Calculated properties

w-BN (P63mc)
functional: HSE06@PBE
calculated E$_{gap}$: 6.5 eV
experiment: BN (hexagonal, P63/mmc): band gap 6.4 eV (approximate)

LuFe2B2C (Fmmm)
functional: DFT-LDA
calculated E$_{gap}$: 0.0 eV

GeSi$_2$N$_4$ (P2$_1$/m, #11), (010) face, 7.4 Å thick
functional: HSE06 hybrid DFT
calculated E$_{gap}$: 2.3 eV

ZrSSe (Cm)
functional: r²SCANh
calculated E$_{gap}$: 1.3 eV
experiment: ZrSSe (P-3m1): band gap 1.46 eV (single crystal, n-type, approximate)

TiSi, thin film exposing the (010) face, slab thickness of about 8 Å
functional: DFT (PBE)
calculated E$_{gap}$: 0.0 eV

Sc$_2$Ba$_3$O$_6$ (I4/mmm, #139), (101) face, 8.1 Å thick
functional: DFT (PBEsol)
calculated E$_{gap}$: 2.9 eV

GeSi$_3$ (R3m, #160)
functional: HSE06 hybrid DFT
calculated E$_{gap}$: 1.1 eV

BaS, thin film exposing the (110) face, thickness of about 11 Å, with substitution of the outermost Ba by Ca
functional: HSE06@PBE
calculated E$_{gap}$: 2.5 eV

PtGe, (010) film, about 7 Å thick
functional: WC
calculated E$_{gap}$: 0.0 eV

Cd$_3$SeS$_2$ (Imm2, #44), (100) face, 8.4 Å thick
functional: HSE06@PBE
calculated E$_{gap}$: 2.4 eV

Al$_2$GaIn$_5$P$_6$Sb$_2$ (Fmm2, #42)
functional: HSE06 hybrid DFT
calculated E$_{gap}$: 1.1 eV

YGa2AlN4 (Cmm2)
functional: HSE06@PBE
remark: doubtful: the step to a band edge, which was taken from another method's bands, may not hold here
calculated E$_{gap}$: 2.7 eV

Ga$_2$Te$_3$ (Cc, #9), (010) face, 6.4 Å thick
functional: HSE06@PBE
calculated E$_{gap}$: 1.2 eV
experiment: bulk Ga2Te3 (sphalerite type, F-43m): band gap 1.1 eV

ilmenite-type ZnSnO3 (R-3)
functional: PBE0@PBE
calculated E$_{gap}$: 3.8 eV
experiment: optical gap 3.7 eV (at an unstated temperature, by optical absorption)

3R-CaSi$_2$, (10-11) face, 12.9 Å thick
functional: DFT (PBEsol)
calculated E$_{gap}$: 0.0 eV
experiment: bulk CaSi2 (3-layer polytype, R-3m): band gap 0 eV (metallic, no gap)

SnSi$_2$CGe$_2$ (Imm2, #44), (010) face, 7.8 Å thick
functional: PBEsol+D3(BJ)
calculated E$_{gap}$: 0.0 eV

HfS$_3$ (P2$_1$/m, #11), atomically thin sheet, 2L
functional: PBE0@PBE
calculated E$_{gap}$: 2.7 eV
experiment: bulk HfS3 (monoclinic P2_1/m, P21/m): band gap 2.45 eV (single crystal, UV-VIS absorption)

GaInO$_3$, thin film exposing the (100) face, ~13 Å thick, indexed on the ordered crystal's axes, outermost In replaced by Al
functional: HSE06@PBE
calculated E$_{gap}$: 3.7 eV

BaNaP (P-62m, #189), (10-10) face, 20.4 Å thick
functional: DFT (PBE)
calculated E$_{gap}$: 0.6 eV

SiGe (Pnma, #62)
functional: optB88-vdW
calculated E$_{gap}$: 0.3 eV
experiment: Si0.5Ge0.5 (alloy, amorphous): optical gap 1.45 eV (film, hydrogenated a-Si,Ge:H, about 50 at.% Ge, glow discharge, Tauc plot)

AlIn$_3$Sc$_2$N$_6$, thin film exposing the (010) face, with a thickness of about 10 Å, orientation given in the ordered crystal's own axes
functional: DFT-LDA
calculated E$_{gap}$: 0.4 eV

LiCuS (P63/mmc), (11-20) surface, 9.7 Å film
functional: r2SCAN meta-GGA
calculated E$_{gap}$: 2.5 eV
experiment: LiCuS (phase not stated): optical gap 2.0 eV (assuming indirect transition, sputtered film, optical transmission and reflection)

Hf$_3$Se$_5$Te (Cm, #8)
functional: PBE+D3(BJ)
calculated E$_{gap}$: 0.0 eV

Zn$_3$MgO$_4$ (P3m1, #156), (11-20) face, 6.6 Å thick
functional: HSE06@PBE
calculated E$_{gap}$: 3.5 eV
experiment: Mg0.25Zn0.75O (alloy, wurtzite, P63mc): band gap 3.8 eV (film, 300 K, optical absorption)